RuO2 (Pa-3): theory against experiment

C44
- experiment: 144 GPa (cubic Pa-3, Brillouin scattering)
- calculated, DFT (PBEsol): 176.1 GPa
- calculated, r2SCAN+D3: 178 GPa
- calculated, r2SCANh: 186 GPa
- calculated, DFT-LDA: 187.8 GPa
- calculated, optB86b-vdW: 166 GPa
- calculated, GFN1-xTB (tight binding): 83.81 GPa
- calculated, AM05: 173 GPa
- calculated, revPBE+D3: 164 GPa
- calculated, vdW-DF-C09: 177.5 GPa
- calculated, PET-OMAD-S (machine-learned potential): 171.9 GPa
- calculated, r2SCAN meta-GGA: 176.9 GPa
- calculated, DFT (PBE): 160 GPa
- calculated, r2SCAN+rVV10: 178 GPa
- calculated, MACE-MPA-0 (machine-learned potential): 110.5 GPa

Bulk modulus
- experiment: 399 GPa (cubic Pa-3)
- calculated, DFT (PBEsol): 314 GPa
- calculated, MACE-MPA-0 (machine-learned potential): 284.8 GPa
- calculated, SCAN: 275 GPa
- calculated, r2SCAN meta-GGA: 267 GPa
- calculated, vdW-DF-C09: 317.9 GPa
- calculated, DFT (PBE): 281 GPa
- calculated, SevenNet-0 (machine-learned potential): 272.1 GPa
- calculated, revTPSS: 302 GPa
- calculated, r2SCAN+rVV10: 272 GPa
- calculated, PBE+D3: 291 GPa
- calculated, rev-vdW-DF2: 295 GPa
- calculated, DFT-LDA: 339 GPa
- calculated, AM05: 310 GPa
- calculated, BEEF-vdW: 263 GPa

Lattice constant a
- experiment: 4.859 Å (time-of-flight neutron powder diffraction)
- calculated, BLYP: 4.937 Å
- calculated, DFT-LDA: 4.779 Å
- calculated, MS2: 4.836 Å
- calculated, DFT (PBE): 4.874 Å
- calculated, vdW-DF3-opt2: 4.847 Å
- calculated, HSE06 hybrid DFT: 4.847 Å
- calculated, PBE+D3: 4.852 Å
- calculated, BEEF-vdW: 4.901 Å
- calculated, revPBE+D3: 4.853 Å
- calculated, r2SCAN meta-GGA: 4.844 Å
- calculated, vdW-DF-cx: 4.831 Å
- calculated, DFT (PBEsol): 4.817 Å
- calculated, r2SCAN0: 4.84 Å
- calculated, PBE0: 4.849 Å